crystal	space group	case	theory	remark	result	measured
La₂Cu₃AuAs₄	C222, orthorhombic	-	optPBE-vdW	-	density of states within about 0.4 eV of the Fermi level 0.233 states/eV per atom	-
ZrNb2Pt	Ama2	-	DFT-PBEsol	-	density of states within about 0.4 eV of the Fermi level 0.805 states/eV per atom	-
LaScPt₂O₈	P-1, triclinic	-	DFT-PBEsol	-	density of states within about 0.4 eV of the Fermi level 0.489 states/eV per atom	-
NbMoN₂	Pmma, orthorhombic	neutral Nb vacancy, calculated in a cell of 32 atoms	DFT-PBEsol	-	density of states within about 0.4 eV of the Fermi level 0.395 states/eV per atom	-
Ca₆MoO₈	I4/mmm, tetragonal	-	PBEsol+U	-	density of states within about 0.4 eV of the Fermi level 0.252 states/eV per atom; spin polarisation near the Fermi level 100 %; largest spin moment on one atom 1.836 μB	-
MgScTi₄Ni₆	I4/mmm, tetragonal	-	DFT-PBEsol	-	density of states within about 0.4 eV of the Fermi level 1.033 states/eV per atom; energy of mixing from ScTi2Ni3 and MgTi2Ni3 in the P4/mmm structure -3.646 meV/atom	-
MoN	Pm-3m, cubic	substitutional F on the N site, on 1 of 12 sublattice sites	DFT-PBEsol	-	density of states within about 0.4 eV of the Fermi level 0.402 states/eV per atom	-
Fe₁₀CoPd	C2/m, monoclinic	-	r2SCAN+rVV10	-	density of states within about 0.4 eV of the Fermi level 0.523 states/eV per atom; spin polarisation near the Fermi level -50.15 %; largest spin moment on one atom 3.010 μB; energy of mixing from Fe5Co and Fe5Pd in the Cmmm structure 3.785 meV/atom	-
TaPd	P4/nmm, tetragonal	substitutional W on the Pd site, W doping level: 12.5%	DFT-r2SCAN	-	density of states within about 0.4 eV of the Fermi level 0.607 states/eV per atom	-
Ba2PdZn4Ge3	C222	-	DFT-HSE06	-	density of states within about 0.4 eV of the Fermi level 0.209 states/eV per atom	-
MoRuCoAl₉	R3, rhombohedral	substitutional Au on the Co site, on 1 of 4 sublattice sites	r2SCAN+rVV10	-	density of states within about 0.4 eV of the Fermi level 0.242 states/eV per atom; spin polarisation near the Fermi level -19.41 %; net spin moment of the cell 3.88 μB; largest spin moment on one atom 1.289 μB	-
Ni3N	P6322	Co substituting for Ni, 1 in 18	DFT-HSE06	-	density of states within about 0.4 eV of the Fermi level 0.403 states/eV per atom	-
TaMoCo₅Pt	Amm2, orthorhombic	substitutional Zr on the Ta site, Zr doping level: 25%	DFT-r2SCAN	-	density of states within about 0.4 eV of the Fermi level 0.681 states/eV per atom; spin polarisation near the Fermi level -13.01 %; net spin moment of the cell 14.2 μB; largest spin moment on one atom 1.109 μB	-
MoCo₂Al	Fm-3m, cubic	neutral Co-on-Mo antisite defect, calculated in a cell of 32 atoms	HISS	-	density of states within about 0.4 eV of the Fermi level 0.320 states/eV per atom; spin polarisation near the Fermi level 13.34 %; net spin moment of the cell 23.74 μB; largest spin moment on one atom 2.114 μB	-
Ca3Cu2Mn2As4	P-3m1	neutral Cu vacancy, 33-atom cell	DFT-r2SCAN	-	density of states within about 0.4 eV of the Fermi level 0.119 states/eV per atom; net spin moment of the cell 0.079 μB; largest spin moment on one atom 4.159 μB	-
V₄PS₈	F-43m, cubic	-	DFT-PBEsol	-	density of states within about 0.4 eV of the Fermi level 0.652 states/eV per atom; spin polarisation near the Fermi level -1.02 %; largest spin moment on one atom 0.157 μB	-
Sn3Ge7	I-4m2	-	DFT-PBEsol	-	density of states within about 0.4 eV of the Fermi level 0.124 states/eV per atom	-
MoCrPt14	P4/mmm	neutral Cr-on-Pt antisite (site 3 of 5), 32-atom cell	r2SCAN+rVV10	-	density of states within about 0.4 eV of the Fermi level 1.014 states/eV per atom; spin polarisation near the Fermi level 20.55 %; net spin moment of the cell 6.966 μB; largest spin moment on one atom 3.102 μB	-
In2CuAu3Sn3	P3m1	neutral Au-on-In antisite (4-fold site), 36-atom cell	DFT-HSE06	-	density of states within about 0.4 eV of the Fermi level 0.314 states/eV per atom	-
YMn₆Sn₆	P6/mmm, hexagonal	-	DFT-r2SCAN	-	density of states within about 0.4 eV of the Fermi level 0.647 states/eV per atom; spin polarisation near the Fermi level -42.72 %; largest spin moment on one atom 3.817 μB	ordered moment = 1.95 μB (single crystal, for Mn, 1.5 K, single-crystal neutron diffraction)
CaMgLa₄Se₆	P2/m, monoclinic	-	MS-PBEl	-	density of states within about 0.4 eV of the Fermi level 0.369 states/eV per atom	-
TiNb₃	P4/mmm, tetragonal	substitutional Sc on the Nb site (next to 4 Nb and 4 Ti), Sc doping level: 4.17%	DFT-HSE06	-	density of states within about 0.4 eV of the Fermi level 1.063 states/eV per atom	-
Sr₂Ag₅Ga₃	P-4m2, tetragonal	neutral Ga-on-Ag antisite defect (site 2 of 4), calculated in a cell of 30 atoms	BEEF-vdW	-	density of states within about 0.4 eV of the Fermi level 0.400 states/eV per atom	-
ordered YAuSi₀.₂₅Ge₀.₇₅	Cm, monoclinic	-	DFT-PBEsol	doubtful: the average over energy may be far from the value at the Fermi level itself, and can even change the other way	density of states within about 0.4 eV of the Fermi level 0.358 states/eV per atom	-
W₂MoCrN₄	P-6m2, hexagonal	-	MGGAC	-	density of states within about 0.4 eV of the Fermi level 0.554 states/eV per atom	-
IrNiSi₄	R-3m, rhombohedral	-	DFT-r2SCAN	-	density of states within about 0.4 eV of the Fermi level 0.219 states/eV per atom	-
Sc3C2Sb	P63/mmc	W substituting for Sc (3-fold site), 1 in 18	DFT-HSE06	doubtful: the cells may differ in a second way, such as a distortion that only some of them made, so their differences needn't come from the stated change	density of states within about 0.4 eV of the Fermi level 0.227 states/eV per atom	-
V₂W₃CN₄	Amm2, orthorhombic	-	DFT-r2SCAN	-	density of states within about 0.4 eV of the Fermi level 0.367 states/eV per atom	-
AgSn2	I4/mmm	Pb substituting for Sn, 1 in 18	DFT-PBEsol	doubtful: it relaxed to a cell whose proportions differ from the given one's by over 8%	density of states within about 0.4 eV of the Fermi level 0.392 states/eV per atom	-
SrPd₂Bi₂	P-1, triclinic	-	DFT-PBEsol	-	density of states within about 0.4 eV of the Fermi level 0.468 states/eV per atom	-
La₁₄YAl	P4/mmm, tetragonal	neutral Al-on-La antisite defect (site 1 of 5), calculated in a cell of 32 atoms	DFT-r2SCAN	-	density of states within about 0.4 eV of the Fermi level 1.403 states/eV per atom	-
Cd₂Ge	Fm-3m, cubic	-	LDA (VWN)	-	density of states within about 0.4 eV of the Fermi level 0.289 states/eV per atom	-